Simulation summary

Crystal, Space group, System, Theory, Remark, Result, experiment
NaCl-type LiH, -, -, r2SCAN0, -, computed minimum direct band gap 5.08 eV, -
barite (BaSO4), -, -, "MACE-MPA-0 (a learned potential that was trained on PBE), at its own relaxed structure and not DFT's", -, V/N 15 Å³/atom, volume 14.44 Å³/atom (diffraction)
FeOCl, #59, -, HSE06+D3, -, C33 29.7 GPa; C44 11.7 GPa; C66 61.2 GPa, -
BiO(IO3), #29, -, RPBE, -, computed minimum direct band gap 2.88 eV, -
trippkeite CuAs2O4, -, -, optB86b-vdW, -, site-resolved spin magnetic moment of Cu 0.62 μB, -
orthorhombic LaInO3, -, -, revPBE, -, V/N 15 Å³/atom, "volume 13.97 Å³/atom (295 K, diffraction)"
MnWO4, P2/c, -, r2SCAN+rVV10, the highest polar mode's, TO phonon frequency at Γ 831 cm⁻¹, -
K3Mo10O30, C2/m, -, B3LYP, -, net magnetization 0.0 μB per atom, -
cubic perovskite CsCaCl3, Pm-3m, -, r2SCAN+D3, -, V/N 31 Å³/atom, -
CaNb2O6, Pbcn, -, vdW-DF-cx, -, computed minimum direct band gap 3.78 eV, -
filled skutterudite CeFe4P12, #204, -, r2SCAN+D4, -, net magnetization 0.0 μB per atom, -
NaV2O4, #15, -, rVV10, in its own antiferromagnetic order, net magnetization 0.0 μB per atom, -
orthorhombic SiP, Cmc21, -, r2SCAN+rVV10, -, formation energy from the elements -0.2 eV per atom, "formation enthalpy -62 kJ/mol (298 K, relative to white phosphorus)"
KV4O10, #63, -, r2SCAN+U, -, V/N 13 Å³/atom, volume 13.26 Å³/atom (diffraction)
rhombohedral CrBr3, -, -, "r2SCAN+U+rVV10, harmonic", without LO-TO splitting, top zone-centre optical mode 306 cm⁻¹, "highest zone-centre phonon 278 cm⁻¹ (rhombohedral BiI3 type, single crystal, Raman spectroscopy)"
inverse spinel CoGa2O4, #74, -, HSE06, -, site-resolved spin magnetic moment of Co 2.60 μB, -
MgB4, #62, -, LAK, -, computed minimum direct band gap 0.74 eV, -
hcp Ti, -, -, B3LYP, -, C33 208 GPa; C44 70.0 GPa; C66 73.6 GPa, "C33 180.7 GPa (single crystal), C44 46.7 GPa (single crystal, 300 K), C66 35 GPa (hcp)"
Ca5(PO4)3F, P63/m, -, "revPBE, Reuss's bound, as under hydrostatic pressure", -, bulk modulus B0 67 GPa, "bulk modulus 94 GPa (fluorapatite, mineral, ultrasonic)"
Tl2BiP2S7, #15, -, vdW-DF3-opt2, -, "lattice parameter along the a axis 23.047 Å; cell parameter along the b axis 6.684 Å; lattice constant c 18.383 Å; ∠(a, c) 121.02 degrees", -
FeTe2O5Br, P21/c, -, LAK, -, computed minimum direct band gap 1.91 eV, -
rhombohedral BiFeO3, -, -, "r2SCAN+U, corrected for spin-orbit coupling", -, formation energy from the elements -1.4 eV per atom, -
Zn2Te3O8, C2/c, -, B3LYP, "it relaxed far from the starting structure; of the electrons alone, at long wavelengths", optical index n 1.87; refractive index anisotropy (Δn) 0.256, -
rhombohedral B4C, -, -, PBE+D3, -, formation energy from the elements 0.0 eV per atom, formation enthalpy -17.1 kcal/mol (298 K)
BaZnF4, Cmc21, on the r2SCAN structure, "AFQMC, under hydrostatic pressure", "in a supercell of 12 atoms, carried to the infinite crystal by the RPA", bulk modulus B0 59 GPa, -
LaAl, #63, -, PBE+D3, -, formation energy from the elements -0.4 eV per atom, -
orthorhombic BeSiN2, -, -, B3LYP, -, bulk modulus B0 230 GPa, -
CeB4, #127, -, vdW-DF2, -, site-resolved spin magnetic moment of Ce 0.38 μB, -
post-perovskite CaIrO3, -, -, optB86b-vdW, -, C33 344 GPa; C44 65.8 GPa; C66 75.6 GPa, -
Gd3Ga5O12, Ia-3d, -, r²SCAN, -, longitudinal sound speed 6.40 km/s; transverse speed of sound 3.50 km/s; Debye temperature (ΘD) 509 K, "longitudinal speed of sound 6.4 km/s (garnet, single crystal, 293 K, Hill average of single-crystal constants, adiabatic, ultrasonic pulse), transverse speed of sound 3.529 km/s (garnet, single crystal, 298 K, Hill average of single-crystal constants, adiabatic, ultrasonic pulse), Debye temperature 515 K (garnet, from elastic constants)"
GaBr3, #14, -, BLYP, it relaxed far from the starting structure, V/N 172 Å³/atom, volume 32.76 Å³/atom (diffraction)
V5Ge3, #140, -, optB88-vdW, -, net magnetization 0.0 μB per atom, -